{"compound": "CaFe2O4", "space_group": "Pnma", "method": "r2SCAN+U+rVV10", "shear elastic modulus [GPa]": 99, "modulus of elasticity in tension [GPa]": 251}
{"compound": "Tl2Mg2S5", "space_group": "P-3m1", "method": "r2SCAN+rVV10", "density [g cm⁻³]": 4.98, "energy above the convex hull of competing phases [meV/atom]": 66, "cohesive energy [eV atom⁻¹]": 3.47}
{"compound": "(0001)-oriented ScVB4 surface", "space_group": "P6/mmm", "method": "the study of adsorption in BEEF-vdW (on RPBE's structures)", "standard deviation of the oxygen adsorption energy over the BEEF-vdW ensemble [eV]": 0.30}
{"compound": "CuHgGaTe3", "space_group": "Cm", "system": "temperature: 300", "method": "r2SCAN+rVV10", "remark": "without scattering by electrons", "r2SCAN-BTE phonon thermal conductivity at room temperature, maximised over all directions [W/(m K)]": 2.72, "average lattice thermal conductivity κL at room temperature without isotope scattering (Boltzmann transport equation, r2SCAN) [W/(m K)]": 2.20, "lattice thermal conductivity κa at room temperature from r2SCAN BTE calculations [W/(m K)]": 2.00, "phonon thermal conductivity along b at room temperature from r²SCAN Boltzmann transport calculations [W/(m K)]": 2.72, "κph ∥ c (300 K, BTE, r2SCAN) [W/(m K)]": 1.84}
{"compound": "(110)-oriented BaPt4As6 surface", "space_group": "C2/c", "method": "r2SCAN meta-GGA", "remark": "may be polar", "E_surf [J/m²]": 1.11}
{"compound": "Mg7RhMo16O32", "space_group": "I-42m", "method": "r2SCAN+U", "magnetic moment per atom [Bohr magnetons per atom]": 0.00}
{"compound": "(001)-oriented CuAg5 surface", "space_group": "P4/mmm", "method": "the study of adsorption in HSE06 (starting from r2SCAN's structures)", "remark": "on one of two sides that nearly tie", "energy of adsorption of COOH from the Heyd–Scuseria–Ernzerhof (HSE06) functional [eV]": 0.17, "HSE06 adsorption energy difference (COOH minus HCOO) [eV]": 0.92, "energy of adsorption of HCOO from the Heyd–Scuseria–Ernzerhof (HSE06) functional [eV]": -0.75}
{"compound": "MnNi6Ge", "space_group": "P4/mmm", "method": "r2SCAN meta-GGA", "magnetic moment per atom [Bohr magnetons per atom]": 0.81}
{"compound": "(10-14)-oriented WNiP2 surface", "space_group": "P63/mmc", "system": "slab: large", "method": "RPBE", "RPBE Ead(H2O) [eV]": -0.57, "RPBE Ead(NH3) [eV]": -0.85, "H2O adsorption energy minus NH3 adsorption energy using the RPBE functional [eV]": 0.28}
{"compound": "(010)-oriented KBiCu2S3 surface", "space_group": "P-1", "method": "r2SCAN+rVV10", "E_surf [J/m²]": 0.36}
{"compound": "Sc3Mn4Al4", "space_group": "Immm", "method": "r2SCAN meta-GGA", "average volume per atom [Å³/atom]": 18.1}
{"compound": "Cs3AuGe4", "space_group": "Pmmn", "method": "r2SCAN+rVV10", "formation energy [eV atom⁻¹]": -0.34}
{"compound": "BaLaH5", "space_group": "I41md", "method": "r2SCAN meta-GGA", "formation energy [eV atom⁻¹]": -0.65}
{"compound": "inverse spinel FeGa2O4", "space_group": "Imma", "method": "HSE06 hybrid DFT", "average volume per atom [Å³/atom]": 10.4}
{"compound": "(100)-oriented Zr2Cu surface", "space_group": "C2/m", "method": "r2SCAN meta-GGA", "vacuum work function [eV]": 3.86}
{"compound": "Mg2CdTeO6", "space_group": "R3", "method": "r2SCAN meta-GGA", "magnetic moment per atom [Bohr magnetons per atom]": 0.00}
{"compound": "Eu3InO", "space_group": "Pm-3m", "system": "(110) surface", "method": "r2SCAN meta-GGA", "E_surf [J/m²]": 0.79}
{"compound": "(021)-oriented LaIn15Sb16 surface", "space_group": "Cm", "method": "r2SCAN+rVV10", "E_surf [J/m²]": 0.50}
{"compound": "CsV2Br6", "space_group": "P-31m", "method": "HSE06 hybrid DFT", "calculated band gap Eg [eV]": 1.18}
{"compound": "Ba3V4O13", "space_group": "C2/c", "method": "r2SCAN+U", "average volume per atom [Å³/atom]": 16.9, "experimental value": "volume = 16.68 Å³/atom (diffraction)"}
{"compound": "LiRuSb", "space_group": "P4/nmm", "method": "r2SCAN meta-GGA", "density [g cm⁻³]": 6.70, "energy above the convex hull of competing phases [meV/atom]": 28, "cohesive energy [eV atom⁻¹]": 3.87, "Fermi-level density of states [per eV per atom]": 0.38}
{"compound": "(110)-oriented TiNb4Mo3 surface", "space_group": "Im-3m", "method": "the study of adsorption in HSE06 (starting from r2SCAN's structures)", "energy of adsorption of CO from the Heyd–Scuseria–Ernzerhof (HSE06) functional [eV]": -2.84}
{"compound": "Fe3Co3Si2", "space_group": "R3m", "system": "neutral Co vacancy, Co-rich", "method": "r2SCAN meta-GGA", "defect formation enthalpy ΔHf [eV]": 1.39}
{"compound": "Ca2Mg2P3", "space_group": "C2/m", "method": "r2SCAN meta-GGA", "average volume per atom [Å³/atom]": 21.7}
{"compound": "AgBiI4", "space_group": "Imma", "method": "r2SCAN meta-GGA", "density [g cm⁻³]": 5.66, "energy above the convex hull of competing phases [meV/atom]": 24, "cohesive energy [eV atom⁻¹]": 2.13}
{"compound": "Mg2CdZn2Se5", "space_group": "Imm2", "method": "r2SCAN meta-GGA", "formation energy [eV atom⁻¹]": -1.07}
{"compound": "Cu2HgIn2S5", "space_group": "Cm", "method": "HSE06+D3", "calculated Eg (direct) [eV]": 0.89, "calculated band gap with SOC [eV]": 0.89, "density [g cm⁻³]": 5.56, "energy above the convex hull of competing phases [meV/atom]": 12}
{"compound": "Al2O3", "space_group": "Pbcn", "method": "r2SCAN meta-GGA", "B0 [GPa]": 256, "experimental value": "Al2O3 (R-3c): bulk modulus = 239 GPa (powder, X-ray diffraction under hydrostatic compression)"}
{"compound": "Li2CuSn", "space_group": "Fm-3m", "method": "r2SCAN meta-GGA", "average volume per atom [Å³/atom]": 15.2, "experimental value": "Li2CuSn (F-43m): volume = 15.49 Å³/atom (diffraction)"}
{"compound": "Ca3In2Ge3", "space_group": "Pnma", "method": "r2SCAN meta-GGA", "formation energy [eV atom⁻¹]": -0.60}
{"compound": "AlI3Cl6", "space_group": "P-1", "method": "r2SCAN meta-GGA", "density [g cm⁻³]": 2.51, "energy above the convex hull of competing phases [meV/atom]": 14, "cohesive energy [eV atom⁻¹]": 2.35}
{"compound": "CdTi3N2", "space_group": "P63/mmc", "method": "DFT-LDA", "average volume per atom [Å³/atom]": 12.1}